Comparing methods with experiment: C11

RbCdF3 (Pm-3m): calculated: DFT (PBE) 102.1 GPa; SevenNet-0 (machine-learned potential) 98.91 GPa; RPBE 88.91 GPa | measured: 109.6 GPa
rhombohedral LaAlO3 (R-3c): calculated: HSE06 hybrid DFT 346.3 GPa; vdW-DF3-opt2 325 GPa; MACE-MPA-0+D3(BJ) (machine-learned potential) 341.7 GPa; HSEsol 358 GPa; r2SCAN meta-GGA 243.6 GPa; PBE0 351 GPa; r2SCAN0 375 GPa; optB86b-vdW 328 GPa | measured: 337 GPa (Brillouin scattering and ultrasound)
hexagonal VSi2: calculated: PET-OMat-S (machine-learned potential) 345.9 GPa; MACE-MPA-0 (machine-learned potential) 424.9 GPa; r2SCAN meta-GGA 399.5 GPa; DFT (PBE) 366.3 GPa; DFT (PBEsol) 394.9 GPa | measured: 357.8 GPa (experimental value quoted from Chu et al. 1996)
LiBaF3 (Pm-3m): calculated: SevenNet-0+D3(BJ) (machine-learned potential) 119 GPa; r2SCAN meta-GGA 141 GPa; DFT (PBEsol) 140.9 GPa; PBE+D3 123.8 GPa | measured: 130 GPa
Ir3Ge7-type Mo3Sb7: calculated: r2SCAN meta-GGA 176 GPa | measured: 178 GPa (300 K, resonant ultrasound spectroscopy); 172 GPa (cubic, single crystal, 300 K, inelastic x-ray scattering group velocities)
Ni2SiO4 spinel: calculated: rVV10 325 GPa; r2SCAN meta-GGA 378.4 GPa; DFT-LDA 389 GPa; PBE0 372 GPa; optB86b-vdW 344 GPa; HSE06 hybrid DFT 369 GPa; r2SCAN+D4 391 GPa; DFT (PBE) 320 GPa | measured: 366 GPa (spinel, single crystal, 298 K)
Be (P63/mmc): calculated: RPBE 303 GPa; PET-OMAD-S (machine-learned potential) 280.2 GPa; DFT (PBEsol) 317.8 GPa; PBE0 317 GPa; DFT-LDA 334 GPa; HSE06 hybrid DFT 322 GPa; r2SCAN+rVV10 331 GPa; r2SCAN meta-GGA 329.7 GPa | measured: 292.3 GPa (hcp, single crystal, 298 K); 281 GPa (hexagonal, single crystal)
calcite-type MnCO3: calculated: BLYP 175 GPa; DFT (PBE) 184 GPa; DFT (PBEsol) 210 GPa; PBE0 212 GPa; r2SCAN meta-GGA 215 GPa; HSE06 hybrid DFT 211 GPa; DFT-LDA 234 GPa; optB86b-vdW 208 GPa | measured: 224 GPa (Brillouin scattering)
fluorite CdF2 (Fm-3m): calculated: LDA+U 203.7 GPa; r2SCAN meta-GGA 190.9 GPa; r2SCAN+rVV10 194.4 GPa; MACE-MPA-0 (machine-learned potential) 149.9 GPa; HSEsol 198 GPa; HSE06 hybrid DFT 182 GPa; revPBE 150 GPa; DFT (PBEsol) 181.8 GPa | measured: 184 GPa (cubic); 182.7 GPa (fluorite, single crystal, 300 K, ultrasonic)
2H-MoSe2 (P63/mmc): calculated: r2SCAN meta-GGA 172 GPa; DFT (PBEsol) 182 GPa; HSEsol 200 GPa; PBE0 175 GPa; DFT-LDA 196 GPa; DFT (PBE) 144 GPa; optB86b-vdW 177 GPa; r2SCAN0 192 GPa | measured: 191 GPa (single crystal, micro-Brillouin light scattering)
NbP (I41md): calculated: DFT-LDA 356.1 GPa; DFT (PBE) 326.4 GPa; DFT (PBEsol) 347.5 GPa; SevenNet-l3i5 (machine-learned potential) 325.9 GPa; optB88-vdW 322.6 GPa; RPBE 313.3 GPa; LAK 326.4 GPa; r2SCAN meta-GGA 342.5 GPa | measured: 350 GPa (tetragonal non-centrosymmetric, single crystal, 77 K, ultrasound pulse-echo)
K2SeBr6 (Fm-3m): calculated: r2SCAN meta-GGA 22.4 GPa; DFT (PBEsol) 21.87 GPa; r2SCAN+rVV10 27.3 GPa; PET-OMAD-S (machine-learned potential) 20.53 GPa | measured: 23.2 GPa (Brillouin scattering / ultrasonics)